{"compound": "Al4BN4P", "space_group": "R3m", "system": "at 1 GPa", "method": "DFT-PBEsol", "density of states within about 0.2 eV of the Fermi level [states/eV per atom]": 0.143}
{"compound": "hexagonal BaLiSi", "space_group": "P6₃/mmc", "method": "MACE-MPA-0 (machine-learned potential)", "volume [Å³/atom]": 29.7}
{"compound": "tetragonal YFeCd₅", "space_group": "P4/mmm", "system": "(110) biaxial strain, ε = -1.6%", "method": "DFT-HSE06", "remark": "not the ground state", "magnetic moment [μB/atom]": 0.00}
{"compound": "rhombohedral Li₃VSSe₃", "space_group": "R3m", "method": "DFT-HSE06", "volume [Å³/atom]": 28.8}
{"compound": "hexagonal MoGa₂", "space_group": "P6₂22", "system": "(0001) biaxial strain, ε = +1.5%", "method": "DFT-r2SCAN", "lattice constant a [Å]": 5.383, "lattice constant c [Å]": 13.13, "density [g/cm³]": 7.117, "mean distance to the nearest neighbour [Å]": 2.675, "shortest distance from Ga to its first shell of neighbours [Å]": 2.646, "longest distance from Ga to its first shell of neighbours [Å]": 3.176}
{"compound": "monoclinic HfTiNb₂Si₈", "space_group": "P2", "method": "SevenNet-0 (machine-learned potential)", "bulk modulus [GPa]": 149}
{"compound": "MgLa2ZrO6", "space_group": "R-3", "system": "+1% biaxial strain in the (0001) plane", "method": "HSE06+BSE", "reflectance at 589 nm [%]": 13.40, "refractive index at 589 nm": 2.155}
{"compound": "CdZr3N", "space_group": "Cmcm", "method": "r2SCAN+D3(BJ)-ATM", "volume [Å³/atom]": 18.2}
{"compound": "triclinic C₂₄H₅₆BiI₉N₄", "space_group": "P-1", "system": "+3% strain applied along the [010] axis", "method": "DFT-PBEsol", "remark": "doubtful", "electron effective mass [m_e]": 3.94}
{"compound": "triclinic Cu₂ZnSiTe₄", "space_group": "P1", "method": "DFT-r2SCAN", "onset of strong absorption (10 per μm) [eV]": 1.478, "reflectance at 589 nm [%]": 32.23, "refractive index at 589 nm": 3.462, "extinction coefficient at 589 nm": 0.722, "refractive index at 193 nm": 1.690, "extinction coefficient at 193 nm": 2.178}
{"compound": "orthorhombic PtNi₇B₄", "space_group": "Cmm2", "method": "DFT-PBEsol", "remark": "without LO-TO splitting", "highest zone-center phonon [cm-1]": 557}
{"compound": "tetragonal CsInSe", "space_group": "P4/nmm", "method": "DFT-PBEsol", "median energy of the optical transitions [eV]": 3.144}
{"compound": "Ge3Si3N8", "space_group": "R3", "system": "-0.75% biaxial strain in the (0001) plane", "method": "DFT-PBEsol", "energy relative to the unstrained cell [meV/atom]": 1.941, "mean in-plane stress, positive in tension [GPa]": -3.909}
{"compound": "trigonal W₂Mo₂S₅Te₃", "space_group": "P3m1", "system": "-0.8% strain applied along the [11-20] axis", "method": "HSE06+D3(BJ)", "computed smallest direct gap [eV]": 1.001}
{"compound": "rhombohedral Sc₄Se₃Te₃", "space_group": "R-3m", "system": "(0001) biaxial strain, ε = -1.5%", "method": "SevenNet-0+D3(BJ) (machine-learned potential)", "volume [Å³/atom]": 25.0}
{"compound": "Sn5STe4", "space_group": "Imm2", "method": "DFT-HSE06", "computed smallest direct gap [eV]": 0.374}
{"compound": "trigonal Ge₉Si₂C", "space_group": "P3m1", "method": "GFN1-xTB (tight binding)", "lowest optical phonon at the zone centre (negative if imaginary) [cm⁻¹]": 25.10}
{"compound": "BaIrAlO6", "space_group": "P-31c", "method": "DFT-r2SCAN", "volume [Å³/atom]": 14.2}
{"compound": "rhombohedral LiFeC₂O₆", "space_group": "R-3", "method": "AM05", "remark": "not the ground state", "magnetic moment [μB/atom]": 0.50}
{"compound": "W3Ru4Ti", "space_group": "I4/mmm", "system": "on the lattice of Nb3Ru4Ti", "method": "DFT-r2SCAN", "density of states within about 0.2 eV of the Fermi level [states/eV per atom]": 0.708, "shear modulus (Hill average) [GPa]": 81.09, "Young's modulus (Hill average) [GPa]": 218.6, "elastic constant C11 [GPa]": 341.7, "elastic constant C12 [GPa]": 162.1, "elastic constant C13 [GPa]": 209.0}
{"compound": "monoclinic niobium diphosphide", "space_group": "C2/m", "system": "(001) biaxial strain, ε = +1%", "method": "DFT-r2SCAN", "volume [Å³/atom]": 16.3}
{"compound": "Co5In2Ni", "space_group": "R3m", "system": "-2% biaxial strain in the (10-10) plane", "method": "HISS", "computed band gap [eV]": 0.00}
{"compound": "monoclinic KCN₅O₂", "space_group": "P2₁/c", "method": "MACE-MPA-0 (machine-learned potential)", "remark": "doubtful: it relaxed to a cell whose proportions differ from the given one's by over 8%", "volume [Å³/atom]": 16.4, "experimental value": "volume = 13.94 Å³/atom (200 K, diffraction)"}
{"compound": "triclinic Zr₄ZnCdO", "space_group": "P-1", "method": "DFT-r2SCAN", "volume [Å³/atom]": 18.5}
{"compound": "FeCo3Ni2", "space_group": "Cmmm", "method": "DFT-PBEsol", "longitudinal speed of sound in a polycrystal [km/s]": 6.386, "transverse speed of sound in a polycrystal [km/s]": 3.438, "elastic Debye temperature [K]": 521.0}
{"compound": "beta-silver gallium oxide", "system": "strained +3.6% in shear between [001] and [010]", "method": "PET-OMat-S (machine-learned potential)", "energy relative to the unstrained cell [meV/atom]": 1.136, "shear stress [GPa]": 0.709}
{"compound": "cubic ZrNi₄Sb", "space_group": "F-43m", "system": "(001) biaxial strain, ε = -1.2%", "method": "DFT-PBEsol", "magnetic moment [μB/atom]": 0.16}
{"compound": "CrTiSiC3", "space_group": "P3m1", "method": "DFT-r2SCAN", "density [g/cm³]": 3.932, "mean distance to the nearest neighbour [Å]": 1.928, "lattice constant a [Å]": 3.166, "lattice constant c [Å]": 7.975, "mean distance from the Cr site to its 4 nearest neighbours [Å]": 1.944}
{"compound": "Al3CoNi", "space_group": "P3m1", "method": "MS0", "formation energy [eV/atom]": -0.54}
{"compound": "hexagonal SrNiO3", "space_group": "P63/mmc", "method": "rev-vdW-DF2", "computed band gap [eV]": 1.09}
{"compound": "tetragonal SrNi₂SiGe", "space_group": "I4mm", "method": "MACE-MPA-0 (machine-learned potential)", "formation energy [eV/atom]": -0.54}
{"compound": "triclinic Cu₄AlGa₃O₈", "space_group": "P1", "method": "DFT-HSE06", "computed band gap [eV]": 1.49}